Calculated properties

compound; space group; case; functional; remark; computed minimum direct energy gap [eV]; experimental value
TiSn2S3Se3; -; sheet, -0.5% uniaxial strain along a shortest lattice vector; hybrid DFT (HSE06); -; 1.321; -
monoclinic LaLuS3; #12; -; HSE06@PBE; -; 3.259; -
wurtzite magnesia; -; -; GW (G₀W₀@LDA); -; 5.999; MgO (Fm-3m): band gap = 7.83 eV
YGaN2; I41/amd; -; LAK; -; 2.311; -
zinc metasilicate ilmenite; -; -; DFT-PBEsol; -; 4.074; -
monoclinic Cd4P6ICl; #5; biaxially strained by -1.6% in the (010) plane; PBE0@PBE; -; 2.923; -
trigonal Cu2InGaO4; #164; -; hybrid DFT (HSE06); -; 3.078; -
HfZrO4; P21/c; +1.5% biaxial strain in the (001) plane; DFT-PBE; -; 3.655; -
monoclinic NbOBr3 (niobium(V) oxybromide); #12; constrained to the PaOBr3 lattice; rVV10; -; 1.493; -
M'-yttrium tantalate; #13; -; AM05; -; 4.397; YTaO4 (C2/c): band gap = 5.0 eV (transmittance)
tetragonal NaZn2Ta3O10; #123; -; DFT (r2SCAN); -; 1.266; -
Mg2ZrSiO6; R3; -; DFT-PBE; -; 4.739; -
tetragonal CaSrZr2O6; #123; -; HSE06@PBE; -; 5.620; -
W4Se7Te; Cm; -; HSE06@PBE; -; 1.554; -
orthorhombic MgCdZnO3; #44; uniaxial [100] strain of -3%; PBE0@PBE; -; 2.900; -
Pb2GeSiO8; C2/m; -; GW (G₀W₀@PBE); doubtful: the step to a band edge, which was taken from another method's bands, may not hold here; 0.582; -
rhombohedral MgAl2ZrO6; #155; -; PBE0@PBE; -; 6.335; -
CaInAs; P3m1; -; DFT (r2SCAN); -; 0.890; -
vacancy-ordered double perovskite caesium hexachloroplatinate; #225; -; HSE06@PBE; -; 3.410; optical gap = 2.16 eV (powder)
LiBiPb2O6; R3; -1.5% biaxial strain in the (0001) plane; GLLB-SC; -; 1.883; -
hexagonal NaSrP; #189; biaxially strained by +0.5% in the (0001) plane; DFT-PBE; -; 1.188; -
tetragonal HfSnO4; #113; -; DFT-PBE; -; 2.371; -
orthorhombic Nb2O5 (niobia); #25; +4.5% (001) biaxial strain, out-of-plane dimension fixed; HSE06@PBE; -; 3.636; unstrained Nb2O5 (orthorhombic, Pbam): band gap = 3.5 eV
tetragonal Al5P4As; #82; uniaxial [001] strain of +2.4%; DFT-PBEsol; -; 1.679; -
orthorhombic AuBiF4; #65; -; HSE06@PBE; -; 1.980; -
orthorhombic Ba2BiTaO6; #25; biaxially strained by +1.5% in the (001) plane; HSE06@PBE; -; 3.329; Ba2BiTaO6 (R-3): band gap = 3.2 eV (film, 40 nm, optical absorption)
cubic cesium lead tribromide; #221; -; LDA (VWN); -; 1.395; -
SnSb2Te4; -; sheet; DFT (LDA); -; 0.753; -
wurtzite cadmium(II) oxide; #186; -; hybrid DFT (HSE06); -; 1.119; CdO (rocksalt, Fm-3m): smallest direct gap = 2.3 eV (optical band gap)
Bi2Te3; -; sheet; DFT-PBE; -; 1.217; -
monoclinic Au3Cu5O4; #5; -; hybrid DFT (HSE06); -; 1.603; -
hexagonal Na2O (disodium oxide); #194; pressurized to 0.5 GPa; r2SCAN+SOC; -; 2.564; -